Simulation summary

At the DFT-r2SCAN level, tetragonal Y3CaO2N2 (space group P4/mmm) shows a contrast of the reflectance between polarisations at 633 nm of 34 points, a mean ε2 of the transitions between bands from 800 to 2500 nm of 2.1, a mean absorption of a small sphere in water from 700 to 1350 nm of 41.9 μm² per μm³ and a mean absorption of a small sphere in water from 400 to 700 nm of 7.8 μm² per μm³.

At the DFT-r2SCAN level, cubic PtMnSi (space group F-43m) shows a width of the hyperbolic range of photon energy of 0.00 eV, a chroma C* of 19, a lightness L* of 62, a redness a* of 6, a yellowness b* of -18 and a least plasma energy over polarisations of 5.83 eV.

At the r2SCAN+D4 level, HfTeO4 (space group Pca21) shows a lowest optical vibration at Γ of 48 cm⁻¹, a highest vibration at Γ, with the longitudinal shift of 781 cm⁻¹ and a static permittivity across the layers of 18.89.

According to linear response in r2SCAN, rhombohedral Mg3B4O (space group R-3m) (spin-orbit: if heavy) has an electron-phonon coupling λ of 0.67.

At the r2SCAN+rVV10 level, a monoclinic PbS3(10-2) slab (space group P21/m) shows a surface energy of 0.25 J/m2.

According to r2SCAN+U, tetragonal WFe2O6 (space group P42/mnm) has a volume of 10.7 Å³/atom. As measured, WFe2O6 (Pbcn) has a volume of 10.59 Å³/atom (diffraction).

At the r2SCAN+U level, tetragonal CuAc2O4 (space group I4/mmm) shows a bulk modulus of 126 GPa.

At the vdW-DF3-opt2 level, rhombohedral Sn2SbAs2 (space group R-3m) shows an energy of formation of 0.00 eV/atom.

According to Boltzmann equation in the hybrid HSE06, AlTi2AsO8 (space group I-42d) (temperature: 300) has a mean lattice thermal conductivity in HSE06 at 300 K of 18.5 W/(m K), a lattice thermal conductivity in its worst direction at 300 K by the Boltzmann equation in HSE06 of 17.15 W/(m K), a ratio of the best direction's lattice thermal conductivity to the worst's at 300 K by the Boltzmann equation in HSE06 of 1.12 and a mean width of the phonons, as a share of their frequency, at 300 K by the Boltzmann equation in HSE06 of 1.33 %.

According to r2SCAN+rVV10, sulvanite-type VCu3Te4 (temperature: 300) has a lattice thermal conductivity along c at 300 K by the Boltzmann equation in r2SCAN of 6.91 W/(m K).

According to DFT-r2SCAN, tetragonal MoLa2O6 (space group I41/acd) has a lattice thermal conductivity along a at 300 K by the Boltzmann equation in r2SCAN of 3.44 W/(m K), a lattice thermal conductivity along b at 300 K by the Boltzmann equation in r2SCAN of 3.44 W/(m K), a lattice thermal conductivity along c at 300 K by the Boltzmann equation in r2SCAN of 2.41 W/(m K), a free path beyond which half of the heat is carried at 300 K by the Boltzmann equation in r2SCAN of 10.9 nm, a mean lattice thermal conductivity with one isotope of each element at 300 K by the Boltzmann equation in r2SCAN of 3.12 W/(m K) and a share of the heat-carrying phonons' scattering that is by four-phonon collisions at 300 K by the Boltzmann equation in r2SCAN of 6.7 %.

At the Boltzmann equation in r2SCAN level, rhombohedral RuBO3 (space group R-3c) (temperature: 300) shows a mean width of the phonons, as a share of their frequency, at 300 K by the Boltzmann equation in r2SCAN of 0.55 % and a share of the lattice thermal conductivity that is tunnelling between modes at 300 K by the Boltzmann equation in r2SCAN of 0.59 %.

According to DFT-HSE06, tetragonal Al2BeLa2O7 (space group P-421m) has a volume of 12.7 Å³/atom.

At the Boltzmann equation in PET-MAD, on a structure that the potential relaxed and DFT didn't level, ZrIrP (space group F-43m) (temperature: 300) shows a mean lattice thermal conductivity at 300 K by the Boltzmann equation in a learned potential of 6.80 W/(m K), a lattice thermal conductivity in its best direction at 300 K by the Boltzmann equation in a learned potential of 6.80 W/(m K), a lattice thermal conductivity in its worst direction at 300 K by the Boltzmann equation in a learned potential of 6.80 W/(m K), a ratio of the best direction's lattice thermal conductivity to the worst's at 300 K by the Boltzmann equation in a learned potential of 1.00, a mean lattice thermal conductivity with one isotope of each element at 300 K by the Boltzmann equation in a learned potential of 6.88 W/(m K) and a mean width of the phonons, as a share of their frequency, at 300 K by the Boltzmann equation in a learned potential of 1.58 %.

At the DFT-HSE06 level, tetragonal Sn3Ge4Si (space group I-42m) shows a calculated band gap of 0.53 eV.

At the DFT-HSE06 level, monoclinic GeB2O5 (space group C2) shows a net moment of 0.00 μB/atom.

According to r2SCAN+rVV10, rhombohedral CrCu3S3 (space group R-3) has a largest atomic moment of 2.91 μB, a magnetisation of 0.33 T and a lead of parallel spins over the best other order of 8 meV per magnetic atom.

At the DFT-r2SCAN level, Mo3O8F2 (space group P1) shows a net moment of 0.00 μB/atom.

According to DFT-r2SCAN, SrGe3Si4 (space group P-3m1) has an energy of formation of -0.16 eV/atom.

According to DFT-r2SCAN, a monoclinic SbAs3O6(110) slab (space group P21) (remark: perhaps lowered by a distortion) has a surface energy of 0.41 J/m2.

At the DFT-r2SCAN level, a hexagonal SnBa2(11-24) slab (space group P63/mmc) shows a surface energy of 0.48 J/m2.

At the Boltzmann equation in r2SCAN level, rhombohedral Ga2CaSi2As2 (space group R-3m) (temperature: 300) shows a mean lattice thermal conductivity at 300 K by the Boltzmann equation in r2SCAN of 13.90 W/(m K), a lattice thermal conductivity in r2SCAN at 300 K in the worst direction of 9.69 W/(m K), a ratio of the lattice thermal conductivity in r2SCAN at 300 K in the best direction to that in the worst of 1.7, a mean width of the phonons, as a share of their frequency, in r2SCAN at 300 K of 0.7 % and a share of the lattice thermal conductivity that is tunnelling between modes at 300 K by the Boltzmann equation in r2SCAN of 1.35 %.

At the PBEsol, with the gap widened to HSE06's level, cubic PdO2 (space group Fd-3m) (carriers: electrons) shows an electronic permittivity with the gap widened to HSE06's of 6.2 and a static permittivity with the gap widened to HSE06's of 8.9.

According to DFT-r2SCAN, orthorhombic Y2W3O12 (space group Pbcn) has an energy of formation of -2.85 eV/atom. Measurements on it find a formation enthalpy of -4740 kJ/mol.

At the phonons alone in r2SCAN, at 300 K level, hexagonal Sc2NS (space group P63/mmc) (spin-orbit: if heavy) shows a phonon-limited resistivity at 300 K of 26.87 μΩ cm and a mean free path of electrons at 300 K in r2SCAN, with any correction for spin-orbit coupling of 5.9 nm.

At the DFT-r2SCAN level, a hexagonal Ti2SiC(10-11) slab (space group P63/mmc) shows a surface energy of 2.26 J/m2.

At the DFT-r2SCAN level, a normal spinel Ga2MgO4(110) slab shows a surface energy of 1.67 J/m2.

According to DFT-HSE06, tetragonal Th3GeO8 (space group P4/nbm) has a net moment of 0.00 μB/atom.

According to r2SCAN+U, orthorhombic MnBiGeO5 (space group Pbam) has a net moment of 0.00 μB/atom.

According to DFT-HSE06, trigonal Be4GeO6 (space group P3) has a calculated band gap of 6.53 eV.

At the DFT-HSE06 level, monoclinic InS (space group C2/m) shows a calculated band gap of 2.23 eV. Measurements on InS (orthorhombic, Pnnm) find a band gap of 1.9 eV.

At the DFT-r2SCAN level, tetragonal Al8Ag4CaSi (space group P4mm) shows a volume of 18.8 Å³/atom.